Calculated properties

With DFT (PBEsol), we obtain for NaLi3Br4 (No. 221) (remark: doubtful) a hole eff. mass (directional harmonic avg.) of 0.867 mₑ.

Calculations on ZrSnO4 (No. 19) with DFT (PBEsol) yield an average electronic part of the relative permittivity of 5.464 and an isotropically averaged refractive index n(λ → ∞) of 2.337.

With hybrid DFT (HSE06), we obtain for K2NaZnF6 (No. 87) a formation energy per atom of -2.39 eV per atom.

Calculations on Lu4Te5S (No. 6) with DD-RSH-CAM yield a calculated band gap of 1.76 eV.

Calculations on Cd4SeTe3 (No. 38) with DFT (PBEsol) yield a formation energy per atom of -0.42 eV per atom.

With DFT (PBEsol), we obtain for Hg4CdSSe4 (No. 44) a formation energy per atom of -0.27 eV per atom.

Calculations on LiScTe2 (No. 166) with mTASK yield a hole eff. mass (directional harmonic avg.) of 0.344 mₑ.

Calculations on Al2GaB2P5 (No. 8) (+4.5% uniaxial strain parallel to [010]) with PET-OMAD-S (machine-learned potential) (remark: without LO-TO splitting) yield an ω_max(Γ) of 687 1/cm.

Calculations on K2HgGeSe4 (No. 121) with PET-OMAD-S (machine-learned potential) (remark: without LO-TO splitting) yield an ω_max(Γ) of 261 1/cm.

Calculations on Zn2HfO4 (C2/m) with DFT (r2SCAN) yield a frequency of the lowest Γ-point optical mode (negative values denote imaginary frequencies) of 83.76 1/cm.

With DFT (PBEsol), we obtain for Si-III (at 6 gigapascals) a volume of 16.9 Å^3/atom. In experiments on Si (Ia-3) at ambient pressure, the volume is 18.26 Å³/atom (diffraction).

Calculations on Ba2PtAu (Amm2) with SevenNet-l3i5 (machine-learned potential) yield a volume of 32.7 Å^3/atom.

Calculations on RuCuIn (No. 129) with DFT (PBEsol) yield a c33 of 186.9 GPa, a c44 of 77.45 GPa, a Voigt-Reuss-Hill Poisson ratio ν_VRH of 0.322, an aggregate compressional wave velocity V_P of 4.881 km s⁻¹, a polycrystalline transverse sound velocity of 2.502 km s⁻¹ and an elastic Debye temperature θ_D of 339.4 K.

With hybrid DFT (HSE06), we obtain for Ni3Si (No. 225) a frequency of the lowest Γ-point optical mode (negative values denote imaginary frequencies) of 197.1 1/cm.

Calculations on elpasolite Cs2NaLuF6 with SevenNet-l3i5 (machine-learned potential) yield a volume of 18.9 Å^3/atom.

Calculations on chalcopyrite MgGeAs2 with DFT (PBEsol) yield a D_calc of 4.157 g/cm³, an avg. NN distance r_NN of 2.483 Å, a cell length a of 5.973 Å, a unit-cell parameter c of 11.05 Å and a mean distance d_avg of the 4 nearest atoms from the Ge site of 2.439 Å.

Calculations on YSc2Rh3 (P4/mmm) with DFT (PBEsol) yield a volume of 17.2 Å^3/atom.

Calculations on Nb2Ti2GeSi (No. 99) with DFT (r2SCAN) yield a frequency of the lowest Γ-point optical mode (negative values denote imaginary frequencies) of 104.1 1/cm.

With DFT (PBEsol), we obtain for MgSr2Zn (No. 225) a D_calc of 3.502 g/cm³, an avg. NN distance r_NN of 3.442 Å, a cell length a of 7.950 Å and a mean distance d_avg of the 8 nearest atoms from the Sr site of 3.442 Å.

With DFT (PBEsol), we obtain for Hf2TiZr6Ag3 (Cmmm) a frequency of the lowest Γ-point optical mode (negative values denote imaginary frequencies) of 84.04 1/cm.

With OFR2, we obtain for ZrTaW2Si2 (No. 42) a volume of 15.6 Å^3/atom.

With optB88-vdW, we obtain for CaAlSiN3 (No. 4) (remark: doubtful: it includes the strain energy of another functional's geometry) a formation energy per atom of -1.58 eV per atom.

Calculations on MgLa2HfO6 (No. 12) with MS1 yield a volume of 13.1 Å^3/atom.

With DFT (PBEsol), we obtain for Li2MgHfSe4 (No. 10) (remark: doubtful) an average electronic part of the relative permittivity of 8.602 and an isotropically averaged refractive index n(λ → ∞) of 2.933.